We ran HSE06 on Si7P8 (C2/m, no. 12) and found that its computed direct band gap is 1.27 eV, its density is 1.86 g/cm³ and its E_hull (compound itself excluded from the hull) is 31 meV per atom. We ran r2SCAN+rVV10 on YOI (P4/nmm, no. 129) and found that its computed bandgap energy is 3.84 eV. When Ni8Fe (I4/mmm, no. 139) is calculated with r2SCAN, the bulk modulus B0 is 219 GPa. When Pt3Ni3Co2Fe (Pmmm, no. 47) is calculated with r2SCAN, the mean atomic volume is 12.6 A^3/atom. We ran r2SCAN on the (10-2) surface of CuBeSi3As5 (P1) (remark: may be polar) and found that its surface energy σ is 0.89 J m⁻². When AlSiCN (P3m1, no. 156) (temperature: 300, grain: 2) is calculated with r2SCAN+rVV10, the LTC in the direction of easiest heat flow at 300 K from the phonon Boltzmann equation at the r2SCAN level is 329.01 W m-1 K-1, the Tr(κL)/3 of the isotopically pure material at 300 K (BTE, r2SCAN functional) is 304.51 W m-1 K-1, the 4-phonon to total scattering rate ratio for heat-carrying modes (phonon BTE, r2SCAN, 300 K) is 1.6 %, the Λ at κ_cum/κL = 0.5 (r2SCAN phonon BTE, 300 K) is 418.2 nm, the κL along a at 300 K (BTE, r2SCAN) is 329.01 W m-1 K-1 and the lattice contribution to the thermal conductivity along b at 300 K (Boltzmann transport, r2SCAN meta-GGA) is 329.01 W m-1 K-1. When Nb2Ge (Cmce, no. 64) is calculated with anisotropic Eliashberg theory in r2SCAN, the superconducting transition temperature from anisotropic Eliashberg theory with the r2SCAN functional is 6.9 K. As measured, Nb2Ge (phase not stated) has a superconducting temperature of 1.9 K. We ran r2SCAN on the (101) surface plane of marcasite-type RuAs2 and found that its surface energy σ is 1.39 J m⁻². When VO5P (C2, no. 5) (temperature: 300) is calculated with Boltzmann equation in r2SCAN+U, the average lattice thermal conductivity at 300 K from the Boltzmann transport equation with r2SCAN+U is 7.21 W m-1 K-1, the smallest principal value of the r2SCAN+U lattice thermal conductivity tensor at 300 K is 3.91 W m-1 K-1, the maximum-to-minimum directional phonon thermal conductivity ratio at 300 K from r²SCAN+U is 2.4, the mean relative phonon linewidth at 300 K (r2SCAN+U) is 1.7 % and the κC/(κP + κC) at T = 300 K (r2SCAN+U phonon BTE) is 4.10 %. When InDyO3 (R-3, no. 148) is calculated with r2SCAN (remark: 4f moments left out), the magnetic moment per atom is 0.00 μB per atom. When Zn2CsAs2 (I4/mmm, no. 139) (spin-orbit: if heavy) is calculated with phonons alone in r2SCAN, at 300 K, the intrinsic (phonon-limited) resistivity ρe-ph at T = 300 K (r²SCAN plus SOC correction, if any) is 31.82 μΩ·cm and the electronic mean free path ℓ at T = 300 K from r²SCAN, with any spin–orbit coupling correction included is 8.3 nm. We ran r2SCAN on SnAl2Re (P2_1/c, no. 14) and found that its bulk modulus B0 is 121 GPa. We ran PBEsol on Zn6NiRb2 (P321, no. 150) and found that its magnetic moment per atom is 0.00 μB per atom. We ran r2SCAN on Al6RuGe2 (P-62m, no. 189) and found that its ωp,mid/ωp,max (principal values) is 0.63, its solar absorptance of a flat surface is 41 %, its visible light transmittance of a film 10 nm thick is 13 %, its quasi-static Q_LSPR (−ε1/ε2) at 633 nm is 0.00, its R at 633 nm is 58 % and its polarization contrast in reflectance at 633 nm is 2 points. When HgZn3BeSe5 (P1) is calculated with DD-RSH-CAM with spin-orbit coupling, the computed bandgap energy is 2.55 eV. We ran DD-r2SCANH with spin-orbit coupling on BeB2Se4 (I-4, no. 82) and found that its computed bandgap energy is 2.99 eV. When PdCs2I2Cl4 (I4/mmm, no. 139) is calculated with strained cells' levels (r2SCAN, without spin-orbit coupling), the hole deformation potential is 1.3 eV. We ran r2SCAN+rVV10 on the (10-11) surface of CdIn (P63/mmc) and found that its surface energy σ is 0.54 J m⁻². When the (11-20) surface plane of MoV5N6 (P-62m, no. 189) is calculated with r2SCAN, the surface energy σ is 3.13 J m⁻². When antifluorite Li2Te (Fm-3m) is calculated with HSE06, the computed direct band gap is 4.04 eV. When Be4CuO4F (R-3m, no. 166) is calculated with r2SCAN+U, the density is 3.90 g/cm³ and the E_hull (compound itself excluded from the hull) is 11 meV per atom. We ran HSE06 on AgNa3Te2 (Ibam, no. 72) and found that its computed direct band gap is 3.02 eV. We ran HSE06 on TaAu3Te4 (P-43m, no. 215) and found that its computed bandgap energy is 1.75 eV. We ran Boltzmann equation in r2SCAN+rVV10, with Mo's mass set to 140 on 3R-MoS2 (R3m) (temperature: 300, mass of: Mo, mass: 140.0) and found that its average lattice thermal conductivity at 300 K (BTE, r2SCAN) with the atomic mass of one element changed is 70.16 W m-1 K-1, its largest eigenvalue of κ_lat (r2SCAN, phonon BTE, T = 300 K, one element's mass altered) is 103.85 W m-1 K-1, its lowest directional κL at 300 K (r2SCAN, phonon BTE, mass of one element altered) is 2.80 W m-1 K-1, its lattice thermal conductivity anisotropy κ_max/κ_min at 300 K with one element's mass changed (BTE, r2SCAN) is 37.14, its r2SCAN BTE isotope-pure κph at T = 300 K, averaged over directions, with one element assigned a different mass is 101.45 W m-1 K-1 and its average phonon linewidth-to-frequency ratio at 300 K from the r2SCAN Boltzmann transport equation with the mass of one element modified is 0.18 %. We ran r2SCAN on ordered Zr0.5Ti0.5 (Pmma, no. 51) and found that its computed bandgap energy is 0.00 eV. We ran derived from displacements and Berry phases for the dielectric response (r2SCAN+U) on Ca2MnO4 (I41/acd) and found that its frequency of the softest polar mode is 131 cm⁻¹. When ordered Zr0.75Ti0.25NbO3N (P1, no. 1) is calculated with HSE06, the computed bandgap energy is 2.90 eV. We ran PBEsol on PtNi2Fe (P4_2/mmc, no. 131) and found that its average transport spin polarization P (phonon scattering only) is 90 %, its max. current spin polarization P_max over all directions (e–ph scattering only) is 92 %, its magnitude of the average transport spin polarization (electron–phonon scattering only) is 90 % and its phonon-limited electrical resistivity at 300 K in the lowest-resistivity direction is 4.19 μΩ·cm. When BeCl2 (I-42d, no. 122) is calculated with r2SCAN+rVV10, the mean atomic volume is 20.0 A^3/atom. Experiment gives BeCl2 (Ibam) a volume of 22.58 Å³/atom (diffraction). When the (010) surface of Ce3MnC3 (Cmcm) is calculated with r2SCAN, the electron work function is 2.12 eV. We ran r2SCAN on Hf2ZrGeO8 (I-42m) and found that its high-frequency relative permittivity is 4.61, its frequency of the softest optical mode at the Brillouin-zone center is 88 cm⁻¹, its ω_max(Γ) with LO–TO splitting is 795 cm⁻¹ and its average polar-mode frequency ⟨ω⟩ is 163 cm⁻¹. When HfLu3N4 (Pm-3m, no. 221) is calculated with r2SCAN, from the Fermi surface, the average plasma frequency is 4.99 eV.